DFT results

- monoclinic Ru$_{3}$Rh$_{2}$ in C2/m, no. 12, under +4.5% shear between [001] and [010]: SevenNet-l3i5 (machine-learned potential) energy difference ΔE with respect to the unstrained lattice 6.072 meV/atom, τ$_{shear}$ 3.074 GPa
- rhombohedral ordered Mg$_{0.5}$Hg$_{0.5}$S in R3m, no. 160: PBE theoretical density 4.805 g/cm³, average nearest-neighbor distance ⟨d$_{NN}$⟩ 2.501 angstrom, unit cell dimension a 4.146 angstrom, ⟨d⟩ from the Hg site to its 4 NNs 2.580 angstrom
- monoclinic SnSiGe in Cm, no. 8, biaxially strained by +0.8% in the (100) plane: PBE unit cell dimension a 13.87 angstrom, lattice parameter b 4.239 angstrom, c-axis lattice parameter 6.020 angstrom, theoretical density 4.558 g/cm³, average nearest-neighbor distance ⟨d$_{NN}$⟩ 2.505 angstrom, shortest Ge–X distance (X in the first shell) 2.433 angstrom
- orthorhombic palladium monogermanide: PBEsol theoretical density 9.403 g/cm³, average nearest-neighbor distance ⟨d$_{NN}$⟩ 2.484 angstrom, unit cell dimension a 5.709 angstrom, lattice parameter b 3.574 angstrom, c-axis lattice parameter 6.198 angstrom, ⟨d⟩ from the Pd site to its 10 NNs 2.719 angstrom [measured: a = 5.782, b = 3.481, c = 6.259 Å (diffraction, on the paper's own axes)]